First-principles data

HSE run on Zr3Ge3Ta2C2 (Fmmm) finished: volume = 17 Å³/atom
HSE run on MgHf2Au3 (P4/mmm), at 10 GPa finished: volume = 18 Å³/atom
GGA-PBEsol run on Sn2HgZn3Te6 (P3m1) finished: volume = 33 Å³/atom
PET-MAD-S 1.6 (machine-learned potential) run on Ti2NbAl9 (Fmmm) finished: volume = 16 Å³/atom
GGA-PBEsol run on InAl3P2Sb2 (R3m), +1% biaxial strain in the (0001) plane finished: volume = 26 Å³/atom
GGA-PBEsol run on BaPtH2 (R-3m) (remark: doubtful: it relaxed to a cell whose proportions differ from the given one's by over 8%) finished: volume = 18 Å³/atom
r²SCAN run on Pb6S3SeTe2 (C2/m) finished: volume = 30 Å³/atom
PBEsol+D3 run on SbNS2Cl6 (Immm), at 2 GPa finished: volume = 22 Å³/atom; vs experiment: SbNS2Cl6 (Immm) at ambient pressure: volume 26.22 Å³/atom (diffraction)